compound & space group & system & functional & remark & formation energy [eV/atom] & experiment \\
\hline
Fe0.75Mn0.25Pt & P4/mmm & random alloy & r2SCAN & One of its two starts of the spins gave no result, and may have been far lower, so its energies are only upper limits & -0.41 & - \\
Ti$_{0.75}$Nb$_{2.25}$Se$_{4}$ & P6$_{3}$/m, no. 176 & random mixed crystal & r2SCAN & - & -1.10 & - \\
Cu$_{3}$Sb$_{0.875}$As$_{0.125}$S$_{4}$ & I$\bar{4}$2m, no. 121 & random mixed crystal & r2SCAN & The semilocal gap was 0.15 eV narrower at other k-points than at the end members' valleys, so the gap is too wide by about that & -0.31 & - \\
inverse perovskite AlTi$_{3}$N & - & - & r2SCAN & - & -1.03 & - \\
YSi$_{0.767}$Ge$_{0.233}$ & Cmcm, no. 63 & random mixed crystal & r2SCAN & - & -0.92 & - \\
RuTe2 & C2/m & - & r2SCAN+rVV10 & - & -0.27 & RuTe2 (Pa-3): formation enthalpy -121.1 kJ/mol (powder, 298.15 K, Knudsen effusion mass spectrometry at 860-1030 K) \\
HfZrAu2 & P4mm & - & r2SCAN & - & -0.59 & - \\
V$_{0.5}$Nb$_{0.5}$ & Im$\bar{3}$m, no. 229 & random mixed crystal & r2SCAN & - & 0.07 & - \\
NbZrTe$_{4}$ & P2/m, no. 10 & - & r2SCAN+rVV10 & - & -0.76 & - \\
V$_{2}$Ba$_{2}$O$_{7}$ & P$\bar{1}$, no. 2 & - & r2SCAN & - & -3.05 & - \\
U3Si2C2 & I4/mmm & - & r2SCAN & - & -0.40 & - \\
Bi$_{6}$TeO$_{12}$ & R$\bar{3}$, no. 148 & - & r2SCAN+rVV10 & - & -1.34 & - \\
Rh$_{0.75}$Pd$_{0.25}$Si & Pnma, no. 62 & random mixed crystal & r2SCAN & - & -0.78 & - \\
TiCu$_{0.25}$Ni$_{0.75}$Si & Pnma, no. 62 & random mixed crystal & r2SCAN & - & -0.79 & - \\
IrSb$_{2.25}$As$_{0.75}$ & Im$\bar{3}$, no. 204 & random mixed crystal & r2SCAN & - & -0.38 & - \\
Cr$_{0.381}$Mo$_{0.619}$Si$_{2}$ & P6$_{2}$22, no. 180 & random mixed crystal & r2SCAN & - & -0.35 & - \\
SnZrF$_{6}$ & P2/c, no. 13 & - & r2SCAN+rVV10 & - & -3.48 & - \\
CuBiP$_{2}$Se$_{6}$ & P$\bar{3}$1c, no. 163 & - & r2SCAN+rVV10 & - & -0.21 & - \\
YV0.125Al0.875O3 & Pnma & random alloy & r2SCAN+U & - & -3.67 & - \\
Pd0.746Al0.254 & Fm-3m & random alloy & r2SCAN & - & -0.56 & - \\
Pb$_{3}$CaBr$_{8}$ & R$\bar{3}$m, no. 166 & - & r2SCAN+rVV10 & - & -1.34 & - \\
Sr$_{0.375}$Ca$_{0.625}$SiO$_{3}$ & P$\bar{1}$, no. 2 & random mixed crystal & r2SCAN & - & -3.26 & - \\
Cd2Sn2As3P & C2 & - & r2SCAN+rVV10 & - & -0.17 & - \\
BaTe$_{3}$ & P$\bar{4}$2$_{1}$m, no. 113 & - & r2SCAN+rVV10 & - & -1.08 & - \\
NbP$_{0.767}$As$_{0.233}$ & I4$_{1}$md, no. 109 & random mixed crystal & r2SCAN & - & -1.03 & - \\
Hg$_{2}$AsO$_{4}$F & C2/c, no. 15 & - & r2SCAN & - & -1.08 & - \\
Ti$_{4}$Sr$_{4}$O$_{11}$ & Amm2, no. 38 & - & r2SCAN & - & -3.32 & - \\
sanbornite (BaSi$_{2}$O$_{5}$) & - & - & r2SCAN & - & -3.17 & formation enthalpy -585.5 kcal/mol (298 K) \\
Ag$_{3}$F$_{8}$ & P2$_{1}$/c, no. 14 & - & r2SCAN & - & -1.22 & - \\
MgTi2O4 & I41/a & - & r2SCAN+U & - & -3.13 & - \\
Cu$_{2}$Zn$_{0.25}$Fe$_{0.75}$GeS$_{4}$ & I$\bar{4}$2m, no. 121 & random mixed crystal & r2SCAN & - & -0.49 & - \\
InPtTh & P$\bar{6}$2m, no. 189 & - & r2SCAN & - & -1.08 & - \\